| crystal | space group | system | theory | remark | result | experiment |
|---|---|---|---|---|---|---|
| rhombohedral KTiS2 (11-20) surface | R-3m | 5.5 Å film | GGA-PBEsol | doubtful: it includes the strain energy of another functional's geometry | surface energy σ 0.45 J m⁻² | - |
| hexagonal SnGe (11-20) surface | P63/mmc | 8.2 Å film | LDA | - | work function 4.50 eV | - |
| cubic Mg3NiO4 | Pm-3m | - | GGA-PBEsol | not the ground state | N(E) within ~0.4 eV of E_F 0.209 states/eV per atom; spin polarization near the Fermi level -9.13 %; alloy formation enthalpy from the Fm-3m parent compounds MgO and NiO -23.78 meV per atom | - |
| tetragonal strontium titanate | - | - | GGA-PBEsol | - | lattice parameter a 5.496 Å; cell parameter along the c axis 7.815 Å | a = 5.507, c = 7.796 Å (50 K) |
| rock-salt lithium hydride (001) surface | - | 22.1 Å film | GGA-PBE | - | ionization energy 4.10 eV | - |
| monoclinic Pt2GeSi | P21/m | - | GGA-PBE | - | N(E) within ~0.2 eV of E_F 0.243 states/eV per atom | - |
| ZrSnSe4 | C2/m | sheet, 2 layers | PBE+D3(BJ) | - | work function 5.86 eV | - |
| trigonal WSi3C4 | P3m1 | - | GGA-PBE | - | N(E) within ~0.4 eV of E_F 0.197 states/eV per atom | - |
| cuprite (cuprous oxide) | - | (111) face, 9.8 Å film | PBE+D3 | - | electron affinity (EA) 4.19 eV | Cu2O (cuprite, Pn-3m): electron affinity = 3.1 eV (300 K, approximate value) |
| SnC | P63mc | neutral C vacancy (site 1 of 2), 32-atom cell | GGA-PBEsol | doubtful | total spin magnetic moment of the cell 0.008 μ_B | - |
| Cu | Fm-3m | - | GGA-PBEsol | - | lattice parameter a 3.568 Å; crystallographic density D_x 9.290 g/cm3; avg. NN distance r_NN 2.523 Å; average bond length from Cu to its 12 closest atoms 2.523 Å | a = 3.61 Å (fcc, 298 K), density = 8.95 g/cm³ (native copper) |
| tetragonal tin nitride | I41/amd | antimony-on-tin substitution (SbSn) (4-fold site), 1 in 12 | r²SCAN | doubtful | total spin magnetic moment of the cell 0.222 μ_B; largest on-site spin moment 0.039 μ_B | - |